Relaxed structures from a DFT study of Nb on Zr's site in ZrSiO4 (I41/amd)

They can include metastable forms and reference structures, such as a clean host or a free molecule. Learned potentials proposed many of the starting structures, and made any amorphous part.

A periodic cell (NbO168Si42Zr41, atomic moments summing to 0.8 μB), relaxed in r2SCAN:
252
Lattice="-13.2452 0 5.988 -6.6226 -13.2452 0 3.3113 3.3113 14.9701" pbc="T T T"
O -4.53 -8.278 0.324
Si -3.309 -4.966 0.749
O -6.623 -12.804 1.174
O -6.622 -10.37 1.173
O -9.936 -12.809 1.822
O -3.307 -6.184 1.821
O -3.309 -3.746 1.822
Si -6.622 -11.581 2.246
Si -6.622 -4.976 2.246
Zr -3.311 -1.655 2.246
O -7.82 -8.279 2.621
O -5.424 -8.278 2.621
O -5.404 -1.658 2.67
O -1.219 -1.654 2.67
O -12.026 -11.589 3.319
O -7.841 -11.59 3.321
O -7.84 -4.965 3.32
O -5.403 -4.964 3.321
Zr -9.933 -11.588 3.742
Si -6.622 -8.278 3.724
Zr -9.931 -4.968 3.742
Zr -3.312 -4.968 3.743
Si -6.622 -1.656 3.743
O -9.917 -9.495 4.159
O -9.918 -7.061 4.159
O -3.328 -7.061 4.159
O -9.933 -2.875 4.167
O -3.311 -2.875 4.167
O -3.311 -0.436 4.168
O -13.244 -9.497 4.814
O -6.622 -9.496 4.796
O -13.244 -7.058 4.814
O -6.623 -7.06 4.795
O -6.623 -2.874 4.817
O -6.622 -0.437 4.815
O -0.001 -0.437 4.817
Zr -13.244 -11.589 5.239
Zr -6.622 -11.591 5.237
Si -9.929 -8.278 5.234
Zr -13.243 -4.965 5.239
Zr -6.621 -4.965 5.238
Si -9.933 -1.656 5.24
Si -3.311 -1.655 5.24
O -17.773 -11.592 5.664
O -15.335 -11.59 5.664
O -11.152 -11.587 5.663
O -8.713 -11.589 5.665
O -11.151 -4.97 5.663
O -8.712 -4.969 5.665
O -4.531 -4.968 5.665
O -2.092 -4.97 5.664
O -15.34 -8.278 6.312
O -11.15 -8.279 6.306
O -8.711 -8.278 6.309
O -4.535 -8.278 6.31
O -11.153 -1.655 6.313
O -8.714 -1.656 6.313
O -4.531 -1.656 6.313
O -2.092 -1.656 6.313
Si -16.554 -11.591 6.737
Si -9.933 -11.59 6.737
Zr -13.244 -8.277 6.734
Zr -6.623 -8.278 6.73
Si -9.932 -4.969 6.736
Si -3.312 -4.968 6.737
Zr -13.245 -1.654 6.737
Zr -6.622 -1.656 6.739
O -13.245 -10.369 7.161
O -6.624 -10.368 7.156
O -13.245 -6.186 7.16
O -6.62 -6.189 7.158
O -13.245 -3.747 7.161
O -6.62 -3.749 7.163
O -6.622 0.437 7.161
O 0 0.437 7.161
O -16.552 -10.372 7.809
O -9.933 -10.37 7.809
O -9.933 -6.188 7.809
O -3.312 -6.187 7.812
O -9.934 -3.749 7.809
O -3.311 -3.749 7.811
O -9.932 0.435 7.81
O -3.312 0.436 7.81
Si -13.245 -11.588 8.234
Si -6.623 -11.586 8.232
Zr -16.559 -8.278 8.219
Zr -9.934 -8.28 8.232
Zr -3.313 -8.277 8.234
Si -13.245 -4.967 8.234
Si -6.62 -4.97 8.234
Zr -9.933 -1.657 8.234
Zr -3.312 -1.657 8.235
O -14.466 -8.278 8.655
O -12.026 -8.277 8.656
O -7.842 -8.279 8.656
O -5.404 -8.278 8.656
O -12.026 -1.655 8.658
O -7.841 -1.655 8.659
O -5.402 -1.656 8.659
O -1.221 -1.655 8.659
O -18.649 -11.591 9.309
O -14.464 -11.589 9.307
O -12.025 -11.589 9.306
O -14.464 -4.966 9.307
O -12.025 -4.967 9.307
O -7.841 -4.971 9.305
O -5.401 -4.97 9.31
O -1.22 1.658 9.305
O 1.219 1.659 9.305
Zr -16.557 -11.588 9.731
Si -13.247 -8.278 9.728
Si -6.623 -8.278 9.73
Zr -9.933 -4.968 9.729
Zr -3.311 -4.967 9.738
Si -13.245 -1.656 9.731
Si -6.622 -1.656 9.732
Si -0.001 -1.655 9.732
Zr -3.311 1.654 9.732
O -16.572 -9.495 10.147
O -9.935 -9.499 10.155
O -9.935 -7.061 10.155
O -3.312 -7.055 10.159
O -9.934 -2.876 10.156
O -3.312 -2.88 10.158
O -9.934 -0.436 10.156
O -3.312 -0.44 10.161
O -13.246 -9.497 10.802
O -6.621 -9.497 10.804
O -13.247 -7.059 10.802
O -6.622 -7.058 10.803
O -13.245 -2.875 10.805
O -6.622 -2.876 10.803
O -6.62 -0.437 10.805
O -0.003 -0.436 10.805
Si -16.562 -8.278 11.223
Si -9.936 -8.28 11.228
Si -3.312 -8.273 11.233
Zr -13.246 -4.967 11.229
Zr -6.625 -4.967 11.23
Si -9.934 -1.656 11.228
Si -3.312 -1.661 11.233
Zr -6.623 1.656 11.228
Zr -0.001 1.656 11.227
O -17.777 -11.588 11.653
O -15.338 -11.585 11.652
O -11.154 -4.967 11.652
O -8.715 -4.967 11.651
O -4.53 -4.966 11.671
O -2.093 -4.967 11.672
O -4.531 1.653 11.653
O -2.092 1.653 11.653
O 2.091 1.659 11.653
O -15.341 -8.277 12.295
O -11.156 -8.279 12.3
O -8.716 -8.279 12.3
O -4.529 -8.262 12.309
O -11.154 -1.656 12.301
O -8.715 -1.656 12.3
O -4.529 -1.673 12.308
O -2.095 -1.672 12.309
Si -16.557 -11.587 12.725
Zr -13.248 -8.278 12.724
Zr -6.623 -8.277 12.725
Si -9.934 -4.967 12.725
Si -3.311 -4.967 12.744
Zr -13.246 -1.655 12.727
Zr -6.622 -1.656 12.726
Zr 0 -1.657 12.726
Si -3.312 1.652 12.726
O -13.246 -10.369 13.149
O -6.624 -10.37 13.149
O -6.624 -6.185 13.146
O -6.624 -3.748 13.146
O -6.624 0.437 13.149
O 0 0.436 13.15
O -13.248 -6.186 13.151
O -13.248 -3.747 13.152
O -16.558 -10.368 13.799
O -9.934 -10.373 13.798
O -9.933 -6.186 13.797
O -3.311 -6.165 13.846
O -3.311 -3.768 13.847
O -9.933 -3.747 13.797
O -9.933 0.438 13.798
O -3.311 0.432 13.799
Zr -9.936 -8.28 14.221
Zr -3.312 -8.275 14.237
Si -13.247 -4.967 14.225
Si -6.615 -4.966 14.221
Zr -9.935 -1.654 14.222
Zr -3.311 -1.659 14.236
Si -6.623 1.656 14.222
Si 0 1.656 14.222
O -14.467 -8.278 14.646
O -12.028 -8.278 14.647
O -7.845 -8.279 14.645
O -5.407 -8.281 14.646
O -12.027 -1.654 14.648
O -7.844 -1.654 14.646
O -5.406 -1.652 14.646
O -1.216 -1.653 14.646
O -14.466 -4.967 15.301
O -12.026 -4.967 15.296
O -7.837 -4.967 15.294
O -5.403 -4.967 15.294
O -7.843 1.657 15.295
O -5.404 1.656 15.295
O -1.22 1.656 15.295
O 1.219 1.657 15.295
Si -13.248 -8.278 15.719
Si -6.626 -8.279 15.719
Zr -9.933 -4.967 15.717
Nb -3.311 -4.967 15.719
Si -6.624 -1.653 15.719
Zr -9.935 1.659 15.72
Zr -3.312 1.654 15.719
O -16.557 -9.493 16.149
O -9.935 -9.498 16.143
O -9.934 -7.059 16.143
O -9.933 -2.874 16.142
O -3.31 -2.877 16.143
O -9.934 -0.434 16.144
O -3.31 -0.443 16.142
O -13.249 -9.497 16.793
O -13.247 -7.058 16.791
O -6.627 -7.061 16.791
O -13.246 -2.875 16.792
O -6.625 -2.872 16.791
O -6.624 -0.434 16.792
Si -9.934 -8.278 17.216
Zr -13.242 -4.967 17.219
Zr -6.619 -4.966 17.201
Si -9.933 -1.654 17.216
Zr -6.624 1.657 17.216
O -11.151 -4.967 17.639
O -8.712 -4.966 17.637
O -8.715 1.659 17.642
O -4.53 1.654 17.64
O -15.34 -8.262 18.297
O -11.154 -8.278 18.289
O -11.153 -1.655 18.288
O -8.714 -1.655 18.289
Zr -13.247 -8.277 18.714
Si -9.931 -4.966 18.711
Si -9.935 1.659 18.715
O -13.243 -6.185 19.135
O -13.243 -3.748 19.135
O -6.622 2.875 19.137
O -9.934 0.438 19.786
O -9.934 2.878 19.789
Si -13.252 -4.967 20.21
O -12.024 -1.655 20.634

A periodic cell (NbO64Si16Zr15, charge +1), relaxed in HSE06 with forces of up to 0.19 eV/Å left:
96
Lattice="6.6226 -6.6226 5.988 6.6226 6.6226 5.988 -6.6226 -6.6226 5.988" pbc="T T T"
O -1.213 -1.658 2.66
O 1.213 -1.657 2.661
Si 0 -1.657 3.742
Zr 3.311 1.654 3.742
O 3.334 -2.872 4.169
O 3.334 -0.441 4.168
O 0 -2.87 4.824
O 0 -0.444 4.823
Zr 0 -4.972 5.233
Si 3.356 -1.657 5.24
O -4.534 -4.961 5.664
O -2.098 -4.968 5.657
O 2.099 -4.968 5.656
O 4.535 -4.961 5.662
O 4.535 1.647 5.663
O 2.098 1.655 5.655
O 2.15 -1.657 6.329
O 4.621 -1.656 6.3
Si -3.313 -4.966 6.736
Si 3.314 -4.966 6.735
Zr 0 -1.653 6.729
Nb 6.623 -1.657 6.737
Si 3.313 1.652 6.736
Zr 6.624 4.966 6.743
O 0.001 -6.185 7.149
O 6.623 -6.129 7.143
O 6.622 2.814 7.143
O 0.001 -3.75 7.156
O 6.624 -3.66 7.171
O 6.623 0.347 7.171
O -3.31 -6.181 7.817
O 3.311 -6.18 7.816
O -3.318 -3.744 7.809
O 3.319 -3.745 7.809
O 3.318 0.431 7.809
O 3.311 2.868 7.815
Zr -3.309 -8.28 8.231
Zr 3.309 -8.28 8.236
Si 0.001 -4.97 8.228
Si 6.623 -4.923 8.232
Zr 3.292 -1.657 8.245
Si 6.623 1.61 8.233
O -1.213 -1.657 8.65
O 1.214 -1.657 8.65
O 5.441 -1.656 8.575
O 7.805 -1.657 8.574
O -1.21 -8.278 8.679
O 1.211 -8.278 8.679
O -1.211 -4.979 9.313
O 1.212 -4.979 9.312
O 5.407 -4.946 9.302
O 7.84 -4.946 9.303
O 5.405 1.633 9.302
O 7.84 1.633 9.302
Zr 3.316 -4.968 9.732
Si 0 -1.657 9.729
Si 6.623 -1.657 9.706
Zr 3.312 1.656 9.73
Zr 9.933 1.655 9.728
Si 0 -8.279 9.753
O 3.322 -2.866 10.146
O 9.923 -2.867 10.147
O 3.322 -0.447 10.147
O 9.923 -0.446 10.147
O 3.29 -9.496 10.158
O 3.289 -7.062 10.157
O 0 -2.869 10.809
O 6.624 -2.868 10.78
O 0 -0.444 10.809
O 6.623 -0.446 10.781
O 0 -9.46 10.886
O 0.001 -7.097 10.886
Zr 0.001 -11.611 11.213
Si 3.267 -8.279 11.228
Zr 6.621 -4.966 11.226
Zr 0 -4.946 11.212
Si 3.314 -1.657 11.234
Si 9.932 -1.657 11.234
O 4.525 -4.967 11.644
O 2.087 -4.975 11.651
O 2.003 -8.279 12.287
O 4.472 -8.28 12.317
O 2.092 -1.656 12.303
O 4.531 -1.656 12.311
O 8.716 -1.656 12.312
O 11.153 -1.656 12.304
Si 3.31 -4.969 12.723
Zr 6.622 -1.657 12.722
O 6.623 -6.186 13.145
O 6.624 -3.749 13.137
O 3.303 -6.191 13.796
O 3.311 -3.755 13.804
Zr 3.332 -8.277 14.233
Si 6.623 -4.965 14.215
O 5.412 -4.956 15.301
O 7.833 -4.956 15.301

A periodic cell (NbO64Si16Zr15, net moment 1 μB), relaxed in HSE06 with forces of up to 0.15 eV/Å left:
96
Lattice="6.6226 -6.6226 5.988 6.6226 6.6226 5.988 -6.6226 -6.6226 5.988" pbc="T T T"
O -1.214 -1.656 2.662
O 1.215 -1.655 2.663
Si 0 -1.654 3.742
Zr 3.312 1.657 3.742
O 3.309 -2.868 4.16
O 3.309 -0.439 4.159
O 0 -2.868 4.822
O 0 -0.439 4.82
Zr 0.001 -4.964 5.231
Si 3.318 -1.653 5.239
O -4.522 -4.972 5.659
O -2.091 -4.967 5.66
O 2.093 -4.967 5.66
O 4.523 -4.972 5.658
O 2.092 1.659 5.659
O 4.524 1.662 5.659
O 2.099 -1.654 6.316
O 4.528 -1.653 6.314
Si -3.308 -4.968 6.736
Si 3.31 -4.968 6.736
Zr 0 -1.651 6.74
Nb 6.624 -1.657 6.736
Si 3.309 1.659 6.735
Zr 6.625 4.97 6.733
O 0.001 -6.184 7.153
O 6.623 -6.177 7.156
O 0.001 -3.752 7.162
O 6.624 -3.751 7.158
O 6.623 0.439 7.16
O 6.623 2.868 7.154
O -3.309 -6.184 7.812
O 3.31 -6.184 7.813
O -3.304 -3.754 7.813
O 3.305 -3.754 7.814
O 3.306 0.446 7.814
O 3.31 2.876 7.811
Zr -3.312 -8.278 8.231
Zr 3.313 -8.278 8.237
Si 0.001 -4.971 8.235
Si 6.623 -4.96 8.234
Zr 3.315 -1.653 8.218
Si 6.623 1.65 8.233
O 5.428 -1.656 8.604
O 7.818 -1.656 8.604
O -1.213 -8.275 8.672
O 1.214 -8.275 8.672
O -1.217 -1.654 8.654
O 1.218 -1.654 8.653
O -1.213 -4.981 9.315
O 1.215 -4.981 9.315
O 5.408 -4.968 9.312
O 7.839 -4.968 9.312
O 5.406 1.663 9.31
O 7.84 1.663 9.311
Zr 3.314 -4.965 9.734
Si 0.001 -1.653 9.729
Si 6.624 -1.654 9.711
Zr 3.311 1.658 9.73
Zr 9.935 1.657 9.728
Si 0.001 -8.276 9.75
O 3.315 -9.493 10.148
O 3.315 -7.06 10.148
O 3.328 -2.867 10.144
O 9.919 -2.867 10.144
O 3.33 -0.441 10.145
O 9.917 -0.441 10.145
O 0 -2.871 10.805
O 6.624 -2.868 10.789
O 0 -0.438 10.806
O 6.623 -0.44 10.787
O 0 -9.472 10.855
O 0.001 -7.08 10.857
Zr 0 -11.585 11.24
Si 3.306 -8.276 11.226
Zr 0.001 -4.967 11.239
Zr 6.621 -4.966 11.226
Si 3.318 -1.654 11.225
Si 9.928 -1.654 11.225
O 2.099 -4.96 11.648
O 4.531 -4.963 11.649
O 2.096 -8.276 12.301
O 4.525 -8.277 12.304
O 2.097 -1.653 12.296
O 4.534 -1.654 12.305
O 8.714 -1.654 12.307
O 11.148 -1.654 12.297
Si 3.314 -4.962 12.724
Zr 6.623 -1.654 12.723
O 6.624 -3.744 13.143
O 6.624 -6.178 13.151
O 3.317 -6.177 13.801
O 3.313 -3.746 13.8
Zr 3.308 -8.275 14.205
Si 6.623 -4.959 14.224
O 5.409 -4.949 15.304
O 7.837 -4.949 15.303

A periodic cell (NbO64Si16Zr15, charge -1), relaxed in HSE06 with forces of up to 0.13 eV/Å left:
96
Lattice="6.6226 -6.6226 5.988 6.6226 6.6226 5.988 -6.6226 -6.6226 5.988" pbc="T T T"
O -1.219 -1.657 2.669
O 1.219 -1.657 2.669
Si 0 -1.657 3.742
Zr 3.312 1.655 3.744
O 3.298 -2.872 4.156
O 3.298 -0.441 4.156
O 0 -2.876 4.814
O 0 -0.438 4.814
Zr 0.001 -4.965 5.237
Si 3.294 -1.657 5.239
O -4.515 -4.979 5.654
O -2.09 -4.968 5.664
O 2.089 -4.969 5.664
O 4.517 -4.979 5.654
O 2.089 1.655 5.665
O 4.516 1.666 5.656
O 2.062 -1.656 6.301
O 4.47 -1.656 6.328
Si -3.307 -4.972 6.736
Si 3.308 -4.972 6.736
Zr 0.001 -1.655 6.746
Nb 6.622 -1.657 6.735
Si 3.307 1.659 6.737
Zr 6.622 4.966 6.725
O 6.624 -3.81 7.144
O 6.623 0.497 7.143
O 0 -6.188 7.16
O 6.623 -6.217 7.17
O 0 -3.759 7.164
O 6.623 2.903 7.17
O -3.31 -6.19 7.809
O 3.311 -6.19 7.807
O -3.299 -3.764 7.818
O 3.3 -3.764 7.817
O 3.3 0.449 7.818
O 3.311 2.877 7.808
Zr -3.315 -8.28 8.235
Zr 3.316 -8.279 8.233
Si 0.001 -4.975 8.241
Si 6.623 -4.986 8.232
Zr 3.331 -1.658 8.198
Si 6.622 1.672 8.232
O 5.41 -1.656 8.648
O 7.836 -1.656 8.647
O -1.215 -8.279 8.658
O 1.216 -8.279 8.658
O -1.219 -1.656 8.656
O 1.22 -1.656 8.657
O -1.218 -4.982 9.312
O 1.219 -4.982 9.313
O 5.408 -4.981 9.316
O 7.839 -4.982 9.316
O 5.407 1.668 9.316
O 7.838 1.668 9.315
Si 0.001 -8.279 9.739
Zr 3.313 -4.967 9.728
Si 0 -1.657 9.73
Si 6.623 -1.657 9.721
Zr 3.31 1.655 9.729
Zr 9.935 1.654 9.732
O 3.325 -9.493 10.144
O 3.325 -7.064 10.144
O 3.325 -2.874 10.147
O 9.919 -2.874 10.147
O 3.325 -0.439 10.147
O 9.92 -0.438 10.147
O 0.001 -9.493 10.811
O 0.001 -7.066 10.812
O 0.001 -2.876 10.803
O 6.623 -2.873 10.801
O 0.001 -0.437 10.803
O 6.623 -0.441 10.801
Si 3.329 -8.279 11.228
Zr 6.623 -4.973 11.225
Si 3.319 -1.657 11.219
Si 9.927 -1.656 11.218
Zr 0.001 -11.571 11.261
Zr -0.001 -4.986 11.259
O 2.107 -4.956 11.642
O 4.533 -4.967 11.651
O 2.153 -8.28 12.317
O 4.56 -8.279 12.29
O 2.103 -1.657 12.296
O 4.532 -1.656 12.301
O 8.713 -1.656 12.3
O 11.142 -1.657 12.295
Si 3.316 -4.964 12.723
Zr 6.623 -1.657 12.723
O 6.623 -3.747 13.147
O 6.623 -6.176 13.152
O 3.322 -6.172 13.805
O 3.312 -3.747 13.796
Zr 3.293 -8.279 14.189
Si 6.623 -4.96 14.228
O 5.405 -4.954 15.3
O 7.84 -4.954 15.301

A periodic cell (NbO64Si16Zr15, charge -1, net moment 2 μB), relaxed in HSE06 with forces of up to 0.11 eV/Å left:
96
Lattice="6.6226 -6.6226 5.988 6.6226 6.6226 5.988 -6.6226 -6.6226 5.988" pbc="T T T"
O -1.214 -1.657 2.669
O 1.214 -1.656 2.669
Si 0 -1.657 3.748
Zr 3.311 1.66 3.741
O 3.3 -2.871 4.159
O 3.309 -0.443 4.16
O -0.001 -2.882 4.809
O 0 -0.431 4.808
Zr 0 -4.974 5.233
Si 3.287 -1.657 5.248
O -4.522 -4.964 5.661
O -2.094 -4.966 5.66
O 2.093 -4.965 5.662
O 4.521 -4.964 5.658
O 4.523 1.649 5.661
O 2.094 1.652 5.66
O 2.049 -1.653 6.295
O 4.451 -1.665 6.359
Nb 6.614 -1.657 6.562
Si -3.308 -4.967 6.738
Si 3.31 -4.967 6.738
Zr -0.002 -1.656 6.75
Si 3.309 1.653 6.738
Zr 6.623 4.966 6.742
O 6.614 -3.761 7.117
O 6.631 0.448 7.117
O -0.008 -6.183 7.163
O 6.626 -6.187 7.165
O 0.004 -3.757 7.155
O 6.62 2.874 7.165
O -3.313 -6.187 7.81
O 3.314 -6.188 7.808
O -3.293 -3.761 7.821
O 3.293 -3.762 7.823
O 3.294 0.447 7.821
O 3.314 2.873 7.81
Zr -3.319 -8.28 8.231
Zr 3.319 -8.279 8.233
Si -0.001 -4.966 8.236
Si 6.622 -4.943 8.217
Zr 3.345 -1.656 8.237
Si 6.624 1.63 8.217
O -1.223 -8.293 8.625
O 1.223 -8.266 8.624
O -1.216 -1.656 8.658
O 1.218 -1.657 8.658
O 7.902 -1.672 8.771
O 5.358 -1.642 8.757
O -1.218 -4.961 9.309
O 1.217 -4.97 9.309
O 5.408 -4.956 9.303
O 7.837 -4.947 9.302
O 5.409 1.634 9.301
O 7.838 1.643 9.303
Si 0 -8.279 9.685
Zr 3.313 -4.964 9.731
Si 0.001 -1.657 9.731
Si 6.625 -1.657 9.74
Zr 3.312 1.65 9.73
Zr 9.933 1.65 9.73
O 3.311 -9.492 10.149
O 3.32 -7.065 10.149
O 3.293 -2.882 10.169
O 9.969 -2.885 10.172
O 3.282 -0.429 10.17
O 9.958 -0.43 10.171
O 0.02 -9.512 10.735
O -0.017 -7.046 10.734
O 0.001 -2.872 10.813
O 6.61 -2.874 10.835
O 0 -0.441 10.812
O 6.633 -0.439 10.835
Zr 0.002 -11.584 11.237
Si 3.329 -8.278 11.238
Zr 0 -4.974 11.238
Zr 6.623 -4.962 11.221
Si 3.303 -1.655 11.228
Si 9.945 -1.658 11.229
O 2.102 -4.971 11.646
O 4.53 -4.971 11.65
O 2.164 -8.271 12.349
O 4.57 -8.282 12.283
O 2.091 -1.66 12.311
O 8.727 -1.665 12.301
O 11.156 -1.652 12.314
O 4.52 -1.648 12.301
Si 3.314 -4.969 12.726
Zr 6.623 -1.656 12.704
O 6.619 -6.179 13.143
O 6.632 -3.752 13.151
O 3.33 -6.173 13.811
O 3.309 -3.748 13.795
Zr 3.278 -8.28 14.225
Si 6.624 -4.969 14.224
O 5.407 -4.964 15.298
O 7.842 -4.975 15.297

A periodic cell (NbO64Si16Zr15, charge +1), relaxed in DD-RSH-CAM with forces of up to 0.15 eV/Å left:
96
Lattice="6.6226 -6.6226 5.988 6.6226 6.6226 5.988 -6.6226 -6.6226 5.988" pbc="T T T"
O -1.205 -1.657 2.66
O 1.206 -1.657 2.66
Si 0 -1.656 3.741
Zr 3.31 1.653 3.742
O 3.335 -2.866 4.17
O 3.335 -0.447 4.17
O 0 -2.862 4.823
O 0 -0.451 4.823
Zr 0.001 -4.971 5.236
Si 3.361 -1.656 5.238
O -4.527 -4.963 5.662
O -2.106 -4.968 5.656
O 2.106 -4.968 5.656
O 4.527 -4.963 5.663
O 4.527 1.649 5.663
O 2.106 1.655 5.656
O 2.165 -1.656 6.33
O 4.62 -1.657 6.296
Si -3.313 -4.966 6.735
Si 3.313 -4.966 6.736
Zr 0.001 -1.657 6.725
Nb 6.623 -1.656 6.735
Si 3.314 1.653 6.736
Zr 6.622 4.966 6.747
O 0 -6.179 7.148
O 6.623 -6.114 7.141
O 6.623 2.802 7.141
O 0 -3.756 7.157
O 6.623 -3.659 7.176
O 6.623 0.346 7.176
O -3.311 -6.173 7.815
O 3.312 -6.174 7.815
O -3.317 -3.753 7.809
O 3.317 -3.752 7.809
O 3.317 0.439 7.809
O 3.312 2.86 7.816
Zr -3.307 -8.279 8.24
Zr 3.307 -8.279 8.237
Si 0 -4.971 8.226
Si 6.623 -4.918 8.233
Zr 3.295 -1.656 8.243
Si 6.623 1.605 8.232
O -1.205 -1.656 8.65
O 1.206 -1.657 8.65
O 5.451 -1.657 8.572
O 7.794 -1.657 8.572
O -1.205 -8.28 8.68
O 1.205 -8.28 8.681
O -1.202 -4.977 9.313
O 1.202 -4.977 9.313
O 5.413 -4.944 9.303
O 7.832 -4.944 9.302
O 5.414 1.631 9.303
O 7.832 1.631 9.303
Zr 3.313 -4.971 9.728
Si 0 -1.657 9.73
Si 6.623 -1.657 9.707
Zr 3.314 1.657 9.729
Zr 9.932 1.657 9.731
Si 0 -8.279 9.752
O 3.321 -2.86 10.146
O 9.925 -2.859 10.146
O 3.321 -0.454 10.146
O 9.925 -0.454 10.146
O 3.288 -9.488 10.157
O 3.288 -7.07 10.158
O 0.001 -2.862 10.81
O 6.622 -2.861 10.78
O 0.001 -0.451 10.81
O 6.622 -0.452 10.78
O 0 -9.451 10.887
O 0 -7.108 10.887
Zr 0 -11.606 11.215
Si 3.262 -8.279 11.227
Zr 0 -4.953 11.216
Zr 6.624 -4.964 11.222
Si 3.314 -1.656 11.232
Si 9.932 -1.656 11.232
O 4.517 -4.968 11.644
O 2.096 -4.973 11.65
O 2.003 -8.279 12.284
O 4.459 -8.279 12.319
O 2.101 -1.657 12.303
O 4.521 -1.657 12.312
O 8.724 -1.657 12.311
O 11.146 -1.656 12.302
Si 3.309 -4.97 12.724
Zr 6.624 -1.656 12.726
O 6.623 -6.179 13.145
O 6.623 -3.758 13.136
O 3.306 -6.184 13.797
O 3.311 -3.763 13.803
Zr 3.327 -8.28 14.232
Si 6.623 -4.965 14.215
O 5.42 -4.959 15.3
O 7.826 -4.959 15.301

A periodic cell (NbO64Si16Zr15, net moment 1 μB), relaxed in DD-RSH-CAM with forces of up to 0.14 eV/Å left:
96
Lattice="6.6226 -6.6226 5.988 6.6226 6.6226 5.988 -6.6226 -6.6226 5.988" pbc="T T T"
O -1.206 -1.656 2.663
O 1.208 -1.655 2.664
Si 0 -1.654 3.742
Zr 3.312 1.658 3.741
O 3.309 -2.861 4.16
O 3.309 -0.446 4.159
O 0.001 -2.86 4.821
O 0.001 -0.446 4.82
Zr 0.001 -4.964 5.232
Si 3.317 -1.653 5.238
O -4.514 -4.972 5.659
O -2.099 -4.967 5.66
O 2.101 -4.967 5.66
O 4.516 -4.972 5.658
O 2.1 1.659 5.659
O 4.517 1.662 5.659
O 2.106 -1.654 6.316
O 4.519 -1.653 6.313
Si -3.308 -4.969 6.736
Si 3.309 -4.968 6.736
Zr 0 -1.652 6.738
Nb 6.624 -1.658 6.735
Si 3.309 1.66 6.735
Zr 6.625 4.97 6.733
O 0.001 -6.177 7.153
O 6.623 -6.171 7.156
O 0.001 -3.76 7.162
O 6.624 -3.76 7.159
O 6.623 0.447 7.161
O 6.622 2.861 7.154
O -3.309 -6.177 7.812
O 3.31 -6.176 7.813
O -3.304 -3.761 7.813
O 3.305 -3.762 7.814
O 3.306 0.454 7.813
O 3.31 2.869 7.811
Zr -3.312 -8.278 8.232
Zr 3.313 -8.277 8.237
Si 0.001 -4.971 8.235
Si 6.623 -4.961 8.235
Zr 3.316 -1.654 8.217
Si 6.623 1.651 8.233
O 5.436 -1.655 8.603
O 7.811 -1.655 8.603
O -1.205 -8.275 8.673
O 1.206 -8.275 8.673
O -1.209 -1.654 8.654
O 1.21 -1.654 8.653
O -1.205 -4.98 9.315
O 1.207 -4.98 9.314
O 5.415 -4.968 9.312
O 7.832 -4.968 9.312
O 5.414 1.662 9.31
O 7.832 1.662 9.311
Zr 3.314 -4.964 9.733
Si 0.001 -1.653 9.729
Si 6.624 -1.655 9.709
Zr 3.311 1.658 9.73
Zr 9.934 1.658 9.729
Si 0 -8.276 9.752
O 3.314 -9.485 10.148
O 3.314 -7.067 10.148
O 3.326 -2.859 10.144
O 9.92 -2.86 10.145
O 3.328 -0.448 10.144
O 9.919 -0.448 10.145
O 0 -2.863 10.805
O 6.624 -2.86 10.788
O 0 -0.445 10.806
O 6.623 -0.448 10.786
O 0 -9.465 10.855
O 0.001 -7.087 10.857
Zr 0.001 -11.583 11.243
Si 3.307 -8.276 11.225
Zr 0.001 -4.967 11.241
Zr 6.621 -4.966 11.226
Si 3.319 -1.654 11.225
Si 9.928 -1.654 11.225
O 2.106 -4.96 11.648
O 4.523 -4.963 11.649
O 2.105 -8.276 12.3
O 4.517 -8.277 12.304
O 2.105 -1.653 12.296
O 4.526 -1.653 12.305
O 8.722 -1.654 12.306
O 11.14 -1.654 12.297
Si 3.314 -4.962 12.724
Zr 6.622 -1.654 12.723
O 6.624 -3.751 13.144
O 6.624 -6.171 13.151
O 3.317 -6.17 13.801
O 3.313 -3.754 13.8
Zr 3.307 -8.276 14.204
Si 6.623 -4.959 14.224
O 7.829 -4.95 15.303
O 5.417 -4.95 15.303
